Computed values

1. CuAu I: DFT (PBE) volume 15.0 Å³ per atom [experiment: volume 14.39 Å³/atom (diffraction)]
2. NbSiAs (P4/nmm, tetragonal), +2% biaxial strain in the (001) plane: DFT (r2SCAN) volume 16.7 Å³ per atom [experiment: unstrained NbSiAs (P4/nmm): volume 16.04 Å³/atom (diffraction)]
3. Li3Sb (Fm-3m): DFT (r2SCAN) volume 17.5 Å³ per atom [experiment: volume 17.64 Å³/atom (diffraction)]
4. LaPt5 (P6/mmm): DFT (PBEsol) volume 18.3 Å³ per atom [experiment: volume 18.42 Å³/atom (diffraction)]